* ScPd2Cu (space group I4/mmm, #139), (100)-oriented surface, 8.0 Å film: HSE06 (remark: doubtful: it includes the strain energy of another functional's geometry) surface energy 1.6 J/m²
* Ca3Ni4Si4N3 (space group I4/mmm, #139), Si-site Al (site 1 of 2), 12.5% Al: HSE06 density of states within about 0.4 eV of the Fermi level 0.180 states/eV per atom
* Pd2Te2SeS (space group P3m1), sheet, 1 layer: rVV10 cleavage energy 1.0 J/m²
* Pt3NiCuAl7 (space group Amm2, #38), neutral Ni-on-Pt antisite defect (next to 7 Al and 1 Ni), 24-atom cell, from the pure elements: r²SCAN+rVV10 (remark: doubtful: it includes the strain energy of another functional's geometry) formation energy 1.5 eV
* Hf2Rh (space group Fd-3m, #227), Hf-site Ta (6-fold site), 1 in 16: rVV10 density of states within about 0.4 eV of the Fermi level 0.960 states/eV per atom
* InGa7P5As3 (space group Cm, #8), Ga-site Ge (site 6 of 7), 7.14% Ge: HSE06 (remark: doubtful) calculated widest gap near the Fermi level 0.916 eV
* Sc3Sb2S (space group P-3m1, #164), (11-20)-oriented surface, 7.8 Å film: v2-sregTM work function 4.0 eV
* Pt4Ag (space group C2/m), (001) surface, 6.0 Å film: r²SCAN density of states within about 0.2 eV of the Fermi level 1.400 states/eV per atom
* Ba5Co5O14 (space group P-3m1, #164), Ba-site La (6-fold site), 1 in 5: r²SCAN+rVV10 net spin moment of the cell 10 μB, largest spin moment on one atom 2.808 μB
* NbPdZn2, (110)-oriented film, about 8 Å thick (on the ordered crystal's own axes), with Ti for the outermost Nb: HSE06 net magnetic moment 0.3 μB per atom
* cubic Laves phase YCo2 (space group Fd-3m), Ta substituting for Y, 1 in 8: PBEsol density of states within about 0.4 eV of the Fermi level 1.296 states/eV per atom, spin polarisation near the Fermi level -28.16 %, largest spin moment on one atom 0.703 μB
* Cu4MnTe4 (space group I-42m, #121): PBEsol+DMFT largest lasting moment of a d shell in the paramagnet 3.811 μB, largest instantaneous moment of a d shell 3.920 μB
* AlB2-type magnesium diboride: r²SCAN volume 10 Å³ per atom [experiment: volume = 9.68 Å³/atom (diffraction)]
* In4GeS3 (space group Pmmn, #59): SevenNet-l3i5 (machine-learned potential) (remark: doubtful: it relaxed to a cell whose proportions differ from the given one's by over 8%) lowest optical phonon at the zone centre (negative if imaginary) -86.49 cm⁻¹
* Mg3Zn2 (space group Immm, #71), (100)-oriented surface, 8.8 Å film: PBEsol work function 4.0 eV
* CuZn2P2O8 (space group P-1, #2): PBEsol hole mass (harmonic mean over directions) 2.788 m_e, shear modulus (Hill average) 42.46 GPa, Young's modulus (Hill average) 110.2 GPa, largest spin moment on one atom 0.624 μB, Poisson's ratio (Hill average) 0.298, longitudinal speed of sound in a polycrystal 5.777 km/s
* AgSbS2 (space group Pnma): HSE06 calculated widest gap near the Fermi level 1.955 eV, calculated gap between filled and empty levels 1.955 eV [experiment: AgSbS2 (phase not stated): band gap = 1.72 eV]
* HfIn2 (space group Cmmm, #65), (010)-oriented surface, 20.2 Å film: r²SCAN surface energy 1.2 J/m²
* ScPd4Au5 (space group P-1, #2): HSE06 (remark: doubtful: it includes the strain energy of another functional's geometry) formation energy -0.5 eV per atom
* TiCoPtAl (space group I-4m2): HSE06 density of states within about 0.4 eV of the Fermi level 0.124 states/eV per atom
* stishovite (silica): MACE-MPA-0 (machine-learned potential) formation energy -2.8 eV per atom [experiment: formation enthalpy = -874.4 kJ/mol (stishovite, 298 K)]
* Y2PtN2 (space group I4/mmm, #139), N-site C, 1 in 10: HSE06 density of states within about 0.4 eV of the Fermi level 0.197 states/eV per atom
* NbV4Pt5 (space group P4/mmm, #123), Pt-site Fe (site 3 of 3), 20% Fe: LDA density of states within about 0.4 eV of the Fermi level 0.953 states/eV per atom
* MgAg2Cu (space group I-4m2, #119): r²SCAN+SOC density of states within about 0.4 eV of the Fermi level 0.278 states/eV per atom